* Ag2HgSnS4 [Pmn21]: r2SCAN and r2SCAN+rVV10 electronic contribution to the dielectric constant 8.00, ionic dielectric constant 5.88, refractive index 2.83, Δn 0.076, reflectance in the transparent region below the gap 0.228, electronic polarizability αe 32.5 Å³ per formula unit
* Al2 Mg1 Se1 Te3 [P1, No. 1], at 300 kelvin: r2SCAN+rVV10 intragrain lattice thermal conductivity along a for a grain size of 100 nm 2.8 W m⁻¹ K⁻¹, κL ∥ b (within one 100 nm grain) 2.8 W m⁻¹ K⁻¹, lattice thermal conductivity κL of an individual 100 nm crystallite along the c axis 3.4 W m⁻¹ K⁻¹
* O3 Tl4 [P21/m, No. 11], electrons as charge carriers: HSE06 with spin–orbit coupling thermopower at 600 K for a doping level of 1e+18 cm⁻³ -479 μV/K, thermopower at 600 K for a doping level of 1e+19 cm⁻³ -285 μV/K, thermopower at 600 K for a doping level of 1e+20 cm⁻³ -126 μV/K
* Tl2PbZrSe4 [C2/c], holes: HSE06 with spin–orbit coupling maximum power factor divided by relaxation time at 300 K with a Seebeck coefficient magnitude of at least 100 μV/K 2.4 ×10¹⁰ W/(m K² s), maximum power factor divided by relaxation time at 600 K with a Seebeck coefficient magnitude of at least 100 μV/K 6.5 ×10¹⁰ W/(m K² s), maximum power factor divided by relaxation time at 900 K with a Seebeck coefficient magnitude of at least 100 μV/K 15 ×10¹⁰ W/(m K² s)
* Hf2SeS3 [P-3m1]: r2SCAN with spin–orbit coupling (remark: The undoped crystal's own electrons and holes change the coefficient by 10 μV/K or more up to 10¹⁸ per cm³ at 900 K, and the second set's often at heavier doping and lower temperature too. Those values hang on the gap, and on giving electrons and holes the same relaxation time. r2SCAN usually makes a gap too narrow. HSE06 gives these bands a gap of 1.44 eV) Seebeck coefficient at zero doping and 600 K with 1/τ(E) ∝ DOS(E) -496 μV/K, Seebeck coefficient at zero doping and 900 K with 1/τ(E) ∝ DOS(E) -215 μV/K
* Be1 Cu2 Se4 Si1 [I-42m, No. 121]: DFT (r2SCAN) mean atomic volume 19.7 A^3/atom
* Mg4 Ni1 O5 [C2/m, No. 12], at 300 kelvin: r2SCAN+U intragrain lattice thermal conductivity along a for a grain size of 100 nm 13 W m⁻¹ K⁻¹, κL ∥ b (within one 100 nm grain) 18 W m⁻¹ K⁻¹, lattice thermal conductivity κL of an individual 100 nm crystallite along the c axis 12 W m⁻¹ K⁻¹
* Cu2 Hg1 S1 Se3 Si1 [Cm, No. 8], electrons as charge carriers: r2SCAN with spin–orbit coupling (remark: The undoped crystal's own electrons and holes change the coefficient by 10 μV/K or more up to 10¹⁸ per cm³ at 600 K and up to 10¹⁹ at 900 K, and the second set's often at heavier doping and lower temperature too. Those values hang on the gap, and on giving electrons and holes the same relaxation time. r2SCAN usually makes a gap too narrow. HSE06 gives these bands a gap of 1.05 eV) thermopower at 900 K for a doping level of 1e+18 cm⁻³ -162 μV/K, thermopower at 900 K for a doping level of 1e+19 cm⁻³ -197 μV/K, thermopower at 900 K for a doping level of 1e+20 cm⁻³ -143 μV/K
* Pt1 Se1 Sn1 [Pca21, No. 29]: r2SCAN with spin–orbit coupling (remark: The undoped crystal's own electrons and holes change the coefficient by 10 μV/K or more up to 10¹⁹ per cm³ at 600 K and up to 10²⁰ at 900 K, and the second set's often at heavier doping and lower temperature too. Those values, of which some even have their sign reversed, hang on the gap, and on giving electrons and holes the same relaxation time. r2SCAN usually makes a gap too narrow. HSE06 gives these bands a gap of 0.67 eV) c-axis Seebeck coefficient αc (undoped, T = 300 K) -513 μV/K, c-axis Seebeck coefficient αc (undoped, T = 600 K) -272 μV/K, c-axis Seebeck coefficient αc (undoped, T = 900 K) -186 μV/K
* K2 S6 Sc2 Sn1 [C2/m, No. 12], at 600 kelvin: r2SCAN+rVV10 κL,a 1.8 W m⁻¹ K⁻¹, κL along b 1.6 W m⁻¹ K⁻¹, lattice thermal conductivity along [001] 0.90 W m⁻¹ K⁻¹
* Ag2 Sr1 Te2 [P-3m1, No. 164]: r2SCAN+rVV10 (remark: has imaginary modes) lowest phonon frequency ω_min (imaginary shown as negative) -15 1/cm, upper limit of the phonon spectrum 165 1/cm, maximum longitudinal phonon frequency at the Gamma point 162 1/cm
* graphite (carbon) [P63/mmc, No. 194]: r2SCAN+rVV10 upper limit of the phonon spectrum 1627 1/cm, mean vibrational frequency 939 1/cm, Debye temperature from the mean lattice vibrational frequency 1800 K, width of the largest phonon bandgap 0 1/cm, ZPE 174.5 meV atom⁻¹, cV(298 K) 0.698 J/(g K) [observed: Debye temperature 413 K (graphite, compiled low-temperature limit)]
* Ca3 O4 Zn1 [P4/mmm, No. 123], electrons as charge carriers: HSE06 with spin–orbit coupling thermopower at 300 K for a doping level of 1e+18 cm⁻³ -375 μV/K, thermopower at 300 K for a doping level of 1e+19 cm⁻³ -188 μV/K, thermopower at 300 K for a doping level of 1e+20 cm⁻³ -56 μV/K
* Cd(H2PO4)2·2H2O [P21/c, No. 14]: r2SCAN+rVV10 rms displacement u_rms of Cd along [100] at T = 298 K 0.114 Å, root-mean-square displacement of cadmium atoms along b at 298 K 0.096 Å, √⟨u_c²⟩ of Cd at 298 K 0.106 Å, rms displacement u_rms of H along [100] at T = 298 K 0.170 Å, root-mean-square displacement of hydrogen atoms along b at 298 K 0.167 Å, √⟨u_c²⟩ of H at 298 K 0.161 Å
* Ni4 Pt3 [Immm, No. 71]: DFT-PBEsol minority-spin electron-phonon coupling constant λ 0.38, spin-resolved λtr for the minority channel 0.44
* C3 Cr2 Y2 [C2/m, No. 12]: DFT (r2SCAN) formation enthalpy -0.35 eV atom⁻¹
* MAX-phase Ti2GeC: DFT (r2SCAN) phonon energy ħω below which 50% of the resistivity ρ(77 K) arises 12 meV
* Ag2Se [P212121], electrons: HSE06 with spin–orbit coupling thermopower at 600 K for a doping level of 1e+18 cm⁻³ -47 μV/K, thermopower at 600 K for a doping level of 1e+19 cm⁻³ -59 μV/K, thermopower at 600 K for a doping level of 1e+20 cm⁻³ -40 μV/K
* L12 NbIr3, at 300 kelvin: DFT (r2SCAN) median heat-carrier MFP 43 nm, median heat-carrier speed 1.9 km/s, median heat-carrier lifetime 26 ps
* Cs3Tb2Br9 [R-3c]: r2SCAN+rVV10 cV(298 K) 0.238 J/(g K)
* N2 Na1 Ta1 [R-3m, No. 166], electrons as charge carriers: HSE06 with spin–orbit coupling thermopower at 300 K for a doping level of 1e+18 cm⁻³ -559 μV/K, thermopower at 300 K for a doping level of 1e+19 cm⁻³ -362 μV/K, thermopower at 300 K for a doping level of 1e+20 cm⁻³ -177 μV/K, thermopower at 300 K for a doping level of 1e+21 cm⁻³ -57 μV/K
* spiroffite-type Co2Te3O8, at 600 kelvin: r2SCAN+U cubic anharmonicity of the forces at classical thermal amplitudes as a percentage of the harmonic term 21, percent 4-phonon contribution to τ⁻¹ of heat-carrying phonons 17, percentage of κ_lat carried by phonon coherences 36
* Al1 Bi1 S3 [P21/c, No. 14], p-type carriers: r2SCAN with spin–orbit coupling thermopower at 300 K for a doping level of 1e+18 cm⁻³ 572 μV/K, thermopower at 300 K for a doping level of 1e+19 cm⁻³ 378 μV/K, thermopower at 300 K for a doping level of 1e+20 cm⁻³ 214 μV/K, thermopower at 300 K for a doping level of 1e+21 cm⁻³ 96 μV/K
* La(CN2)F [P21/m], at 600 K: DFT (r2SCAN) cubic anharmonicity of the forces at classical thermal amplitudes as a percentage of the harmonic term 21, percent 4-phonon contribution to τ⁻¹ of heat-carrying phonons 22, percentage of κ_lat carried by phonon coherences 27